DFT results

| formula | space group | case | functional | remark | result | experiment |
|---|---|---|---|---|---|---|
| NiAs-type chromium antimonide | - | pressure: 5 GPa | DFT-LDA | doubtful | average Fermi velocity 3.228 10⁵ m/s | - |
| SnCuBi$_{2}$ | Pm, #6 | constrained to the In$_{2}$CuSn lattice | GGA-PBEsol | doubtful | average Fermi velocity 9.016 10⁵ m/s | - |
| MnAs | P63/mmc | started as wurtzite | r²SCAN | not the ground state; doubtful | average Fermi velocity 6.885 10⁵ m/s | - |
| ordered MnS$_{0.5}$Se$_{0.5}$ | P$\bar{6}$m2, #187 | - | GGA-PBEsol | - | average Fermi velocity 2.951 10⁵ m/s; highest spin moment of any atom 3.633 Bohr magnetons | - |
| ordered CeTe$_{0.5}$S$_{0.5}$ | P4/mmm, #123 | +1% equibiaxial strain in (100) | GGA-PBEsol | - | average Fermi velocity 0.978 10⁵ m/s; highest spin moment of any atom 0.719 Bohr magnetons; strain energy 2.237 meV per atom; average of the two in-plane principal stresses (tension taken as positive) 1.257 GPa | - |
| NbTiN$_{2}$ | P4/mmm, #123 | - | GGA-PBE | doubtful | average Fermi velocity 7.785 10⁵ m/s | - |
| manganese sulfide | P6$_{3}$/mmc, #194 | - | DFT-LDA | - | average Fermi velocity 2.583 10⁵ m/s; highest spin moment of any atom 3.632 Bohr magnetons | MnS (Fm-3m): ordered moment = 4.54 μB (powder, for Mn, 4.2 K, neutron diffraction) |
| ScLa$_{3}$ | Imm2, #44 | -1.2% [010] uniaxial strain | GGA-PBEsol | - | average Fermi velocity 2.171 10⁵ m/s; strain energy 0.804 meV per atom; uniaxial stress (tension positive) -0.588 GPa | - |